Computed values

RbYSeTe (R3m)
functional: PBEsol
Debye temperature derived from elastic moduli: 214.6 K

NiAu2CuSn2 (Immm)
functional: HSE06
theoretical VBM–CBM gap: 0.0 eV

Co2CuAl (I4/mmm)
functional: PBEsol
remark: without LO-TO splitting
highest optical phonon frequency at Γ: 344 cm^-1

ordered Sn0.125Si0.875 (Pmm2)
functional: LDA
cell volume per atom: 21 Å^3/atom

V2TaSn (Cmcm), (001)-plane biaxial strain: -2.25%, cell clamped out of plane
functional: PBEsol
remark: without LO-TO splitting
highest optical phonon frequency at Γ: 318 cm^-1

MgAl2O4 spinel (Fd-3m), -1% strain applied along the [110] axis
functional: LDA
energy difference ΔE with respect to the unstrained lattice: 0.885 meV per atom
uniaxial stress (+ tensile, − compressive): -2.845 GPa

Li2ThSnSe4 (P2/m), -3% (001) biaxial strain
functional: DD-r2SCANH
theoretical VBM–CBM gap: 1.3 eV

HgGeF6 (R-3)
functional: r²SCAN
min. optical phonon freq. at Γ (imag. as negative): 100.5 cm^-1
relative permittivity εr (electronic contribution, averaged over directions): 2.480
static refractive index n(0) averaged over directions: 1.575

Cs4TeHI (I4mm)
functional: PET-MAD-S 1.6+D3(BJ) (machine-learned potential)
incompressibility: 12 GPa

Pd2In3 (P-3m1)
functional: HISS
remark: doubtful: differences from other cells or methods may come from unequal k-meshes, smearings or other settings; without LO-TO splitting
highest optical phonon frequency at Γ: 190 cm^-1

LaHTe2 (P2_1/m)
functional: BLYP
theoretical VBM–CBM gap: 1.6 eV

ZnAl2O4 (Imma)
functional: PET-OMat-S (machine-learned potential)
cell volume per atom: 10 Å^3/atom
expt.: ZnAl2O4 (Fd-3m): volume 9.44 Å³/atom (diffraction)

BaMgSn2Te4 (P2/m)
functional: HSE06
remark: doubtful: it includes the strain energy of another functional's geometry
E_form: -0.8 eV/atom

Al2B6N5P3 (P3m1), -3% (0001) biaxial strain
functional: GFN1-xTB (tight binding)
theoretical VBM–CBM gap: 0.0 eV

YCo4Ga (F-43m), -2% strain applied along the [001] axis
functional: r²SCAN
net magnetization: 1.1 μB/atom
expt.: unstrained YCo4Ga (alloy, P6/mmm): saturation moment per atom 0.7167 μB (4 K, magnetisation to 9 T)

W2IrRu (Cmmm)
functional: optB88-vdW
remark: doubtful
Fermi-surface average of vF: 5.512 10⁵ m/s